{"formula": "Ge₈S₃Se₂Te₃", "sg": "C2/m", "case": "at 4.5 GPa", "xc": "r²SCAN", "lattice parameter along the a axis [angstrom]": 25.84, "b-axis length [angstrom]": 3.932, "length of lattice vector c [angstrom]": 6.741, "mass per unit volume [g/cm3]": 5.933, "mean distance to the closest neighbouring atom [angstrom]": 2.713, "shortest bond length from Te to its first coordination sphere [angstrom]": 2.851}
{"formula": "SnGeS₃Se", "sg": "P1", "case": "+1.5% biaxial strain in the (001) plane", "xc": "r²SCAN", "lattice parameter along the a axis [angstrom]": 5.923, "b-axis length [angstrom]": 6.033, "length of lattice vector c [angstrom]": 6.249, "mass per unit volume [g/cm3]": 3.637, "mean distance to the closest neighbouring atom [angstrom]": 2.280, "shortest bond length from Se to its first coordination sphere [angstrom]": 2.356}
{"formula": "GeSi3", "sg": "P3m1", "case": "+1.5% biaxial strain in the (0001) plane", "xc": "PBE", "lattice parameter along the a axis [angstrom]": 3.961, "length of lattice vector c [angstrom]": 6.419, "mass per unit volume [g/cm3]": 2.986, "mean distance to the closest neighbouring atom [angstrom]": 2.403, "shortest bond length from Ge to its first coordination sphere [angstrom]": 2.432, "distance from Ge to its farthest first-shell neighbor [angstrom]": 2.447}
{"formula": "Sc₅Al₂N₇", "sg": "R3̄m", "case": "+1% biaxial strain in the (0001) plane", "xc": "PBE", "lattice parameter along the a axis [angstrom]": 3.145, "length of lattice vector c [angstrom]": 53.14, "mass per unit volume [g/cm3]": 4.123, "mean distance to the closest neighbouring atom [angstrom]": 2.205, "shortest bond length from N to its first coordination sphere [angstrom]": 2.136, "distance from N to its farthest first-shell neighbor [angstrom]": 2.242}
{"formula": "K₂AuInI₆", "sg": "P4/mmm", "case": "at 2 GPa", "xc": "PBE", "lattice parameter along the a axis [angstrom]": 5.781, "length of lattice vector c [angstrom]": 11.63, "mass per unit volume [g/cm3]": 4.920, "mean distance to the closest neighbouring atom [angstrom]": 3.083, "shortest bond length from Au to its first coordination sphere [angstrom]": 2.890, "distance from Au to its farthest first-shell neighbor [angstrom]": 2.936}
{"formula": "Ga₃AlP₂As₂", "sg": "P4̄m2", "xc": "PBEsol", "lattice parameter along the a axis [angstrom]": 3.934, "length of lattice vector c [angstrom]": 11.09, "mass per unit volume [g/cm3]": 4.334, "mean distance to the closest neighbouring atom [angstrom]": 2.399}
{"formula": "CaF2-type nickel disilicide", "experiment": "a = 5.406 Å (cubic), density = 4.8 g/cm³ (300 K)", "xc": "PBE", "lattice parameter along the a axis [angstrom]": 5.444, "mass per unit volume [g/cm3]": 4.729, "mean distance to the closest neighbouring atom [angstrom]": 2.357, "minimum distance from Ni to any other atom [angstrom]": 2.357}
{"formula": "Na₅VO₄", "sg": "Pmmn", "xc": "PBE+U", "lattice parameter along the a axis [angstrom]": 7.311, "b-axis length [angstrom]": 7.521, "length of lattice vector c [angstrom]": 5.470}
{"formula": "Ti4GeSi7", "sg": "C2", "xc": "PBEsol", "lattice parameter along the a axis [angstrom]": 4.789, "b-axis length [angstrom]": 8.227, "length of lattice vector c [angstrom]": 8.535, "mass per unit volume [g/cm3]": 4.550, "mean distance to the closest neighbouring atom [angstrom]": 2.525, "lattice parameter β (conventional cell) [deg]": 90.01}
{"formula": "HgV₂P₄O₁₄", "sg": "P1̄", "experiment": "a = 4.848, b = 6.892, c = 8.077 Å (single crystal, single-crystal X-ray diffraction, on the paper's own axes)", "xc": "PBE+U", "lattice parameter along the a axis [angstrom]": 4.954, "b-axis length [angstrom]": 6.973, "length of lattice vector c [angstrom]": 8.305}
{"formula": "Sc4AlN5", "sg": "Immm", "case": "+3% biaxial strain in the (001) plane", "xc": "r²SCAN", "lattice parameter along the a axis [angstrom]": 3.207, "b-axis length [angstrom]": 4.593, "length of lattice vector c [angstrom]": 15.39, "mass per unit volume [g/cm3]": 4.055, "mean distance to the closest neighbouring atom [angstrom]": 2.200, "shortest bond length from Al to its first coordination sphere [angstrom]": 2.145}
{"formula": "Ho₄Ni₂InGe₄", "sg": "C2/m", "xc": "PBE", "lattice parameter along the a axis [angstrom]": 15.46, "b-axis length [angstrom]": 4.229, "length of lattice vector c [angstrom]": 7.020, "lattice parameter β (conventional cell) [deg]": 108.7}
{"formula": "Ag₂In₂SSe₃", "sg": "C2", "case": "-1.5% uniaxial strain along [100]", "xc": "LDA", "lattice parameter along the a axis [angstrom]": 12.82, "b-axis length [angstrom]": 6.001, "length of lattice vector c [angstrom]": 5.921, "mass per unit volume [g/cm3]": 5.824, "mean distance to the closest neighbouring atom [angstrom]": 2.501, "shortest bond length from S to its first coordination sphere [angstrom]": 2.443}
{"formula": "Sn4C3Ge", "sg": "P3m1", "xc": "rev-vdW-DF2", "lattice parameter along the a axis [angstrom]": 3.702, "length of lattice vector c [angstrom]": 12.80, "mass per unit volume [g/cm3]": 6.375, "mean distance to the closest neighbouring atom [angstrom]": 2.262, "shortest bond length from C to its first coordination sphere [angstrom]": 2.209, "distance from C to its farthest first-shell neighbor [angstrom]": 2.247}
{"formula": "TaNbO5", "sg": "P2/m", "case": "-2.25% uniaxial strain along [010]", "xc": "PBEsol", "lattice parameter along the a axis [angstrom]": 5.586, "b-axis length [angstrom]": 3.478, "length of lattice vector c [angstrom]": 12.03, "mass per unit volume [g/cm3]": 5.026, "mean distance to the closest neighbouring atom [angstrom]": 1.856, "shortest bond length from O to its first coordination sphere [angstrom]": 1.807}
{"formula": "SnSi₅", "sg": "Imm2", "case": "at 1.5 GPa", "xc": "PBEsol", "lattice parameter along the a axis [angstrom]": 3.941, "b-axis length [angstrom]": 11.82, "length of lattice vector c [angstrom]": 5.593, "mass per unit volume [g/cm3]": 3.302, "mean distance to the closest neighbouring atom [angstrom]": 2.372, "shortest bond length from Sn to its first coordination sphere [angstrom]": 2.535}
{"formula": "MoFe₂B₄", "sg": "Immm", "experiment": "a = 2.987, b = 3.097, c = 12.75 Å (single crystal, 293 K, single-crystal X-ray diffraction, on the paper's own axes)", "xc": "PBEsol", "lattice parameter along the a axis [angstrom]": 2.962, "b-axis length [angstrom]": 3.062, "length of lattice vector c [angstrom]": 12.51, "mass per unit volume [g/cm3]": 7.344, "mean distance to the closest neighbouring atom [angstrom]": 1.931, "shortest bond length from Mo to its first coordination sphere [angstrom]": 2.323}
{"formula": "Hf₂P₃I₃", "sg": "Pm", "xc": "PBE+D3(BJ)", "lattice parameter along the a axis [angstrom]": 7.854, "b-axis length [angstrom]": 3.657, "length of lattice vector c [angstrom]": 8.805, "mass per unit volume [g/cm3]": 5.945, "mean distance to the closest neighbouring atom [angstrom]": 2.546, "lattice parameter β (conventional cell) [deg]": 113.4}
{"formula": "ordered W₀.₅Mo₀.₅Al₅", "sg": "P312", "xc": "PBE", "lattice parameter along the a axis [angstrom]": 4.912, "length of lattice vector c [angstrom]": 8.885, "mass per unit volume [g/cm3]": 4.916, "mean distance to the closest neighbouring atom [angstrom]": 2.754, "shortest bond length from Mo to its first coordination sphere [angstrom]": 2.750, "distance from Mo to its farthest first-shell neighbor [angstrom]": 2.836}
{"formula": "TiPt2Se6", "sg": "P-3m1", "case": "+2.4% uniaxial strain along [1-100]", "xc": "PBE+D3(BJ)", "lattice parameter along the a axis [angstrom]": 3.748, "length of lattice vector c [angstrom]": 15.52, "mass per unit volume [g/cm3]": 8.150, "mean distance to the closest neighbouring atom [angstrom]": 2.535, "shortest bond length from Ti to its first coordination sphere [angstrom]": 2.588, "distance from Ti to its farthest first-shell neighbor [angstrom]": 2.614}
{"formula": "NiCo₂B", "sg": "Pnma", "xc": "PBEsol", "lattice parameter along the a axis [angstrom]": 5.154, "b-axis length [angstrom]": 6.528, "length of lattice vector c [angstrom]": 4.299, "mass per unit volume [g/cm3]": 8.604, "mean distance to the closest neighbouring atom [angstrom]": 2.013, "shortest bond length from Ni to its first coordination sphere [angstrom]": 2.011}
{"formula": "VNbO₄", "sg": "Pmmm", "case": "+0.5% biaxial strain in the (001) plane", "xc": "PBE", "lattice parameter along the a axis [angstrom]": 2.991, "b-axis length [angstrom]": 6.723, "length of lattice vector c [angstrom]": 6.715, "mass per unit volume [g/cm3]": 5.112, "mean distance to the closest neighbouring atom [angstrom]": 1.997, "shortest bond length from O to its first coordination sphere [angstrom]": 1.989}
{"formula": "Al", "sg": "Fm-3m", "experiment": "a = 4.046 Å, density = 2.697 g/cm³ (fcc)", "xc": "PBEsol", "lattice parameter along the a axis [angstrom]": 4.016, "mass per unit volume [g/cm3]": 2.768, "mean distance to the closest neighbouring atom [angstrom]": 2.839}
{"formula": "Y₅Co₂Al₂", "sg": "Pbam", "xc": "PBE", "lattice parameter along the a axis [angstrom]": 7.081, "b-axis length [angstrom]": 14.01, "length of lattice vector c [angstrom]": 4.137}